{"formula": "ordered In0.4Ga0.2Al0.4N", "sg": "R3m", "case": "-1% strain applied along the [1-100] axis", "xc": "DFT-r2SCAN", "volume [Å³ per atom]": 12.5}
{"formula": "AuCu2Zn", "sg": "I-4m2", "xc": "DFT-HSE06", "volume [Å³ per atom]": 13.9}
{"formula": "C4Si3Ti", "sg": "P3m1", "case": "under 7.5 GPa", "xc": "GFN1-xTB (tight binding)", "volume [Å³ per atom]": 10.9}
{"formula": "BaPbIn2N2", "sg": "Imma", "xc": "WC", "volume [Å³ per atom]": 21.8}
{"formula": "Hg2STe6Zn5", "sg": "R3m", "xc": "DFT-r2SCAN", "volume [Å³ per atom]": 29.1}
{"formula": "CCdN2", "sg": "R-3m", "xc": "DFT (LDA)", "volume [Å³ per atom]": 12.6, "measured": "volume 13.10 Å³/atom (diffraction)"}
{"formula": "Ba2HFI2", "sg": "P-4m2", "case": "+0.8% uniaxial strain along [110]", "xc": "PET-MAD-S 1.6 (machine-learned potential)", "volume [Å³ per atom]": 29.1}
{"formula": "AlCdZr2", "sg": "P4/mmm", "xc": "DFT-PBEsol", "volume [Å³ per atom]": 19.6}
{"formula": "CrB-type CaSi", "sg": "Cmcm", "case": "-3% uniaxial strain along [100]", "xc": "PBEsol+D3", "volume [Å³ per atom]": 22.3, "measured": "unstrained CaSi (Cmcm): volume 24.22 Å³/atom (diffraction)"}
{"formula": "AlRh", "sg": "P4/mmm", "xc": "SOGGA", "volume [Å³ per atom]": 13.1}
{"formula": "SrMg2P2", "sg": "P-3m1", "case": "+0.8% uniaxial strain along [0001]", "xc": "N12-SX", "volume [Å³ per atom]": 22.8}
{"formula": "ordered Hf0.5Zr0.5VGe", "sg": "I4mm", "xc": "DFT-r2SCAN", "volume [Å³ per atom]": 16.7}
{"formula": "K2NiF4-type F4Rb2Zn", "xc": "WC", "volume [Å³ per atom]": 16.6}
{"formula": "Ge7PbY4", "sg": "Cm", "xc": "DFT-r2SCAN", "volume [Å³ per atom]": 22.5}
{"formula": "HgPb3Se3Te", "sg": "R3m", "case": "at 2 GPa", "xc": "B1WC", "volume [Å³ per atom]": 25.8}
{"formula": "Ga2O3", "sg": "R-3", "case": "under 9 GPa", "xc": "r2SCAN+D3(BJ)", "volume [Å³ per atom]": 9.7, "measured": "Ga2O3 (C2/m) at ambient pressure: volume 10.44 Å³/atom (273 K, diffraction)"}
{"formula": "Pd3Pt2", "sg": "I4/mmm", "xc": "DFT-r2SCAN", "volume [Å³ per atom]": 15.0}
{"formula": "Sb2Se2Te", "sg": "R-3m", "xc": "rVV10", "volume [Å³ per atom]": 30.0, "measured": "Sb2Se2Te (R3m): volume 28.79 Å³/atom (diffraction)"}
{"formula": "ordered Mg0.25Zn0.75O", "sg": "I-42m", "xc": "DFT-r2SCAN", "volume [Å³ per atom]": 11.8}
{"formula": "Si2W", "sg": "Fmmm", "xc": "PET-OMAD-S (machine-learned potential)", "volume [Å³ per atom]": 13.4, "measured": "Si2W (I4/mmm): volume 13.48 Å³/atom (diffraction)"}
{"formula": "AuS2Y", "sg": "P2/m", "xc": "r2SCAN+D3(BJ)", "volume [Å³ per atom]": 22.9}
{"formula": "AlAs3In5P3", "sg": "P3m1", "xc": "DFT (LDA)", "volume [Å³ per atom]": 25.3}
{"formula": "A15 PtV3", "sg": "Pm-3n", "case": "-0.75% strain applied along the [110] axis", "xc": "MEAM (force field)", "volume [Å³ per atom]": 14.0, "measured": "unstrained PtV3 (Pm-3n): volume 13.95 Å³/atom (diffraction)"}
{"formula": "IrSbZr", "sg": "F-43m", "xc": "DFT-r2SCAN", "volume [Å³ per atom]": 21.2}